DFT results

Formula; Symmetry; System; Theory; Remark; Result; measured
Hg2Cd4S3Se3; No. 156; -; Stillinger-Weber (force field); without LO-TO splitting; highest zone-center phonon frequency 368 cm-1; -
tetragonal TiPbO3; -; -; MS2; -; volume 12 Å³/atom; volume 12.68 Å³/atom (298 K, diffraction)
In3AlSb4; Pm; -; rev-vdW-DF2; -; calculated band gap 0.0 eV; -
ordered Al0.5Ga0.5PS4; No. 5; -; MACE-MPA-0+D3(BJ) (machine-learned potential); -; "shear modulus (Hill average) 18.46 GPa; Young's modulus (Hill average) 46.62 GPa; Poisson's ratio (Hill average) 0.263; longitudinal speed of sound in a polycrystal 4.614 km/s; transverse speed of sound in a polycrystal 2.617 km/s; elastic Debye temperature 312.4 K"; -
GeSi3C4; Amm2; -; GLLB-SC; -; calculated smallest direct gap 2.578 eV; -
PSe2F; No. 38; -; DFT (PBEsol); -; "density 3.144 g/cm³; mean distance to the nearest neighbour 1.979 Å; lattice constant a 3.780 Å; lattice constant b 10.31 Å; lattice constant c 11.27 Å; mean distance from the P site to its first shell of neighbours 2.374 Å"; -
HfSSe; P63mc; -; HSE06@PBE; -; calculated band gap 1.3 eV; -
PtTe; No. 131; -; DFT (PBEsol); without LO-TO splitting; highest zone-center phonon frequency 217 cm-1; PtTe (R-3m): highest zone-centre phonon 185.1 cm⁻¹ (film, Raman)
ordered In0.75Al0.25P0.5As0.5; No. 160; -; DFT (PBE); -; calculated band gap 0.3 eV; -
RuCaO3; No. 140; -; DFT (PBEsol); -; volume 11 Å³/atom; RuCaO3 (Pnma): volume 11.29 Å³/atom (diffraction)
YSi2VO8; No. 119; -; PBEsol0; -; calculated smallest direct gap 2.800 eV; -
Ba2Ca2Fe2Al3; P63/mmc; -; DFT (PBE); -; "lattice constant a 5.907 Å; lattice constant c 15.83 Å"; -
Ni3CoSi4; No. 6; -; DFT (PBEsol); -; "lattice constant a 5.140 Å; lattice constant b 3.240 Å; lattice constant c 5.625 Å; density 6.157 g/cm³; mean distance to the nearest neighbour 2.256 Å; β of the conventional cell 90.15 °"; -
ordered Ge0.5Si0.5O2; No. 65; (001)-plane biaxial strain: -0.75%; rigid-ion Morse (force field); -; "energy relative to the unstrained cell 1.536 meV/atom; mean in-plane stress, positive in tension -3.748 GPa"; -
L12 MnNi3; No. 221; -; DFT (PBEsol); -; net magnetic moment 1.1 μB/atom; saturation moment per atom 1.02 μB (atomically ordered)
HfNbC2; R-3m; on the lattice of HfWC2; DFT-LDA; -; "density of states within about 0.2 eV of the Fermi level 0.304 states/eV per atom; mean Fermi velocity 6.490 10⁵ m/s"; -